compound; symmetry; system; theory; remark; magnetic moment [μB per atom]; lab value
Ni3Co3Fe2; No. 99; uniaxial [001] strain of +0.5%; DFT-PBEsol; -; 1.49; -
CoMnGe; No. 194; +2% (0001) biaxial strain; DFT-PBEsol; -; 0.99; unstrained CoMnGe (P63/mmc): net moment 0.927 μB/atom
Co8Nb2TaTi; No. 156; -; DFT-PBEsol; doubtful; 0.26; -
Cr4OF11; No. 5; -; DFT-r2SCAN; -; 0.69; -
Fe2RuBiO6; No. 146; -; revTPSS; doubtful: the run may have ended in a false, metastable or unconverged electronic or spin state; 0.09; -
Ca2TiCrO6; P4/mmm; at 12 GPa; DFT-PBEsol; -; 0.20; -
CrTiS3; No. 161; -; DFT (LDA); -; 0.40; -
Cr3Si-type NiV3; -; lattice parameters set to V3Pt values; DFT-PBE; -; 0.00; -
FeZr2B2; No. 127; sheared by +1.2% between the [001] and [100] axes; DFT-PBE; -; 0.06; -
Mn2HgTe3; I-4m2; spins ferromagnetic; HSEsol; -; 1.67; -
NbRuBa2O6; No. 123; -; DFT (LDA); -; 0.10; -
Fe2AsSb; No. 38; +3% biaxial strain in (001), no Poisson relaxation; DFT-PBEsol; -; 0.64; -
Co6PtNi; P-6m2; -; DFT-r2SCAN; -; 1.48; -
VSeTe; -; sheet, +3% uniaxial strain along a shortest lattice vector, other dimensions held; DFT-PBEsol; -; 0.33; -
FeMn; No. 129; -; DFT-PBEsol; -; 1.48; -
SmHfSi; I4/mmm; at 3 GPa; DFT-PBE; -; 2.09; -
Fe3Si; No. 221; -; LAK; -; 2.01; Fe3Si (DO3, Fm-3m): saturation moment per atom 1.2 μB (extrapolated to 0 K)
Ni4FeLa; No. 187; +2.4% (11-20) biaxial strain; DFT-PBEsol; -; 0.62; -
MnAuSb; P4/nmm; -; WC; -; 0.00; -
FeScBC; No. 99; -; PW91; -; 0.39; -
Mn3Bi4O6F6; I-43m; -; PBE+U; -; 0.26; -
Fe2O3; No. 167; -; DFT-PBE; -; 0.40; Fe2O3 (γ): saturation moment per atom 0.46 μB (0 K)
GaMn3N; No. 123; lattice parameters set to Mn3NiN values; optB86b-vdW; -; 0.00; -
CoFeB2; No. 31; sheared by +3.6% between the [001] and [100] axes; DFT-PBE; -; 0.28; -